Simulation summary

Experiment gives FeWB (Pnma) an ordered moment of 0.8 μB (for Fe, 8 K, neutron powder diffraction).
Task: estimate the r2SCAN result for FeWB (space group P-62m, no. 189).
Answer: largest on-site spin moment (sphere-integrated) 1.81 Bohr magnetons

Task: estimate the r2SCAN result for La4IrIn (space group C2/c).
Answer: plasma frequency ω_p 1.90 eV, rms Fermi velocity ⟨v_F²⟩^(1/2) 2.46 ×10⁵ m/s, electrical resistivity times electron MFP 36.2 ×10⁻¹⁶ Ω m², minimum plasma frequency 1.70 eV, highest plasma frequency ω_p in any direction 2.14 eV and resistivity × MFP along the best axis 28.5 ×10⁻¹⁶ Ω m²